DFT results

[LAK] cubic CoIn (space group Pm-3m, #221): magnetic moment per atom = 0.60 Bohr magnetons per atom
[HSE06] Cu4Zn2Sn2Se7S (space group P1): calculated E_gap = 0.76 eV
[PBEsol] trigonal Sn3C3Si2 (space group P3m1, #156): formation enthalpy = 0.74 eV atom⁻¹
[HSE06] CdZnS2 (space group P-4m2), at 1 GPa: calculated smallest direct gap = 2.608 eV
[PET-OMat-S (machine-learned potential)] cubic Cr2Ir (space group Fd-3m, #227) (remark: without LO-TO splitting): ω_max(Γ) = 291 1/cm
[PBEsol] rock-salt stannous selenide, -4.5% uniaxial strain along [111]: average volume per atom = 25.9 Å³/atom [observed: unstrained SnSe (Fm-3m): volume = 27.27 Å³/atom (diffraction)]
[r2SCAN+SOC] Nb3CuAu2Zn6 (space group Cmmm), -3.6% uniaxial strain along [010] (remark: doubtful): energy difference ΔE with respect to the unstrained lattice = 5.069 meV/atom
[MS2] trigonal SrYZn2Si2 (space group P-3m1, #164): calculated E_gap = 0.00 eV
[PET-OMat-S (machine-learned potential)] trigonal TiNbGaC (space group P-3m1, #164): average volume per atom = 14.3 Å³/atom
[HSE06] orthorhombic LuO3 (space group Cmcm, #63): average volume per atom = 11.6 Å³/atom
[r2SCAN] MgTiF6 (space group Fm-3m), on the lattice of MgZrF6 (remark: without LO-TO splitting): ω_max(Γ) = 597 1/cm
[PBEsol] orthorhombic Sr2AuSb (space group Amm2, #38): average volume per atom = 30.9 Å³/atom
[MS0] SrMgLa2 (space group Pmm2): density of states within about 0.2 eV of the Fermi energy = 1.083 states/eV per atom, ⟨v_F⟩ = 2.817 10⁵ m/s
[HSEsol] orthorhombic Ba4CuAg7 (space group Fmm2, #42): density of states within about 0.4 eV of the Fermi energy = 0.372 states/eV per atom, excess enthalpy over a mechanical mixture of P6/mmm BaAg2 and P6/mmm BaCu2 = 3.217 meV/atom
[PBEsol] HgSb2Se2Cl2 (space group C2/m): elastic Debye temperature θ_D = 132.1 K
[SevenNet-0 (machine-learned potential)] Zr4VCr3Ge4 (space group C2/m): formation enthalpy = -0.59 eV atom⁻¹
[AM05] BaMn2P2O (space group P4/mmm): magnetic moment per atom = 0.00 Bohr magnetons per atom
[N12] orthorhombic BaCa2S3 (space group Immm, #71): minimum optical phonon frequency ω_min at the Γ point (imaginary modes negative) = 89.30 1/cm
[SOGGA] tetragonal ZnIn2GeN4 (space group I-42m, #121): minimum optical phonon frequency ω_min at the Γ point (imaginary modes negative) = 136.0 1/cm
[MS-PBEl] rhombohedral VFeF6 (space group R-3, #148): density of states within about 0.2 eV of the Fermi energy = 0.635 states/eV per atom, degree of spin polarisation around E_F = -100 %, largest single-site spin moment (m_max) = 4.075 Bohr magnetons
[SG4] Hf2ZrPt3Ni3Zn3 (space group Imm2): density of states within about 0.4 eV of the Fermi energy = 0.609 states/eV per atom
[AM05] tetragonal Ta3Nb2Zn (space group P4/mmm, #123): average volume per atom = 16.9 Å³/atom
[PBEsol] Mg3Ga3Si2TaO14 (space group P321): m_e* = 0.46 m_e
[LDA] tetragonal ordered Cs1.5Rb0.5Te (space group P-4m2, #115): minimum optical phonon frequency ω_min at the Γ point (imaginary modes negative) = 37.26 1/cm, average electronic part of the relative permittivity = 3.783, directionally averaged long-wavelength refractive index = 1.945, birefringence (n_e − n_o) = 0.001